Computed values

formula; space group; system; functional; remark; result; observed
FeCoPdNi; P2/m; under biaxial strain of -0.5% in the (001) plane; WC; -; computed band gap E_g 0.00 eV; -
β-cobalt tetraborate; -; magnetic ordering: ferromagnetic; MS-B86bl; -; largest atomic spin magnetic moment 2.709 μ_B; -
Mo₂VS₄Se₂; P3m1; -; sX-LDA; -; largest atomic spin magnetic moment 1.909 μ_B; -
ordered Sn₀.₅Si₃.₅C; Cm; under biaxial strain of +1.6% in the (001) plane; MACE-MPA-0 (machine-learned potential); -; V/N 17.6 A^3/atom; -
C₇H₅Br₂NO₂; P-1; -; HSE06+D3(BJ); -; "computed min. direct gap 3.843 eV; hole effective mass (harmonic mean over directions) 2.925 mₑ"; -
C₂H₆N₁₀O₂; P-1; pressurized to 4 GPa; r²SCAN+D3(BJ); -; frequency of the lowest Γ-point optical mode (negative values denote imaginary frequencies) 68.63 cm-1; -
C22H4F8O2; P-1; at 2 GPa; PET-MAD-S 1.6+D3(BJ) (machine-learned potential); -; V/N 9.6 A^3/atom; C22H4F8O2 (P-1) at ambient pressure: volume = 11.08 Å³/atom (296 K, diffraction)
Sr₂BiSbO₆; R-3; -; DFT (PBEsol); -; "hole effective mass (harmonic mean over directions) 1.167 mₑ; median ħω of optical transitions 6.555 eV"; -
Sc₂Pd₃ZnSi₄; P-4m2; at the lattice parameters of Y₂Pd₃ZnSi₄; PBEsol+SOC; -; DOS near E_F (about ±0.2 eV) 0.347 states/eV per atom; -
CrNi6Sb; P4/mmm; -0.8% uniaxial strain along [110]; DFT (r2SCAN); -; "DOS near E_F (about ±0.2 eV) 0.890 states/eV per atom; spin polarisation in the vicinity of the Fermi level 36.09 %; largest atomic spin magnetic moment 2.582 μ_B"; -
Fe5Al4Si; P4/mmm; -; hybrid DFT (HSE06); -; "DOS near E_F (about ±0.2 eV) 0.157 states/eV per atom; spin polarisation in the vicinity of the Fermi level -19.08 %; largest atomic spin magnetic moment 1.336 μ_B"; -
LiBiO₃ (lithium bismuthate); R3c; -; r²SCAN-L; -; hole effective mass (harmonic mean over directions) 2.071 mₑ; -
W2Co3Al3; P4mm; on the lattice of Ti2Co3Al3; DFT (LDA); -; DOS near E_F (about ±0.2 eV) 0.835 states/eV per atom; -
HfTi2PdNi3P4; Pm; -; DFT (r2SCAN); -; V/N 14.2 A^3/atom; -
LiLu₂NbO₆; P2₁/c; -; hybrid DFT (HSE06); doubtful; hole effective mass (harmonic mean over directions) 3.130 mₑ; -
Pt₂NiCu₃; C2/m; -; DFT (r2SCAN); -; "unit cell dimension a 8.595 Å; lattice parameter b 2.676 Å; unit-cell parameter c 7.264 Å; density ρ 13.92 g/cm^3; average nearest-neighbour interatomic distance 2.548 Å; conventional unit-cell parameter β 114.1 deg"; -
In₂Al₄As₃Sb₃; P3m1; -; vdW-DF2; -; "modulus of rigidity (Hill average) 24.71 GPa; E_Hill 61.65 GPa; elastic stiffness coefficient c11 76.10 GPa; elastic stiffness coefficient c12 24.90 GPa; elastic stiffness coefficient c13 19.51 GPa; elastic stiffness coefficient c33 86.03 GPa"; -
Fe5Ga2Sn; I4/mmm; -; TASK; -; "DOS near E_F (about ±0.2 eV) 0.554 states/eV per atom; spin polarisation in the vicinity of the Fermi level -57.60 %; largest atomic spin magnetic moment 2.913 μ_B"; -
GaB₂As₃; P6₃mc; at the lattice parameters of AlB₂As₃; HSEsol; -; computed band gap E_g 0.48 eV; -
ordered CdPbSe₀.₅Te₁.₅; Fmm2; at the lattice parameters of Cd₂Hg₂SeTe₃; hybrid DFT (HSE06); -; computed min. direct gap 0.695 eV; -
3R-tantalum diselenide; -; pressurized to 6 GPa; rVV10; -; computed band gap E_g 0.00 eV; TaSe2 (R3m) at ambient pressure: band gap = 0 eV (a metal, no gap)
Zr4Te5S; C2/m; +3% biaxial strain in the (010) plane, other dimensions held; DFT (r2SCAN); -; "E_strain 16.51 meV atom⁻¹; avg. in-plane stress (+ = tension) 2.987 GPa"; -
CaTa2Sb2O11; Cm; -; vdW-DF-cx; -; computed min. direct gap 2.025 eV; -
Cr2AuSe4; Fd-3m; spins up-up-down-down; r²SCAN+SOC; -; magnetic moment 0.00 μB per atom; -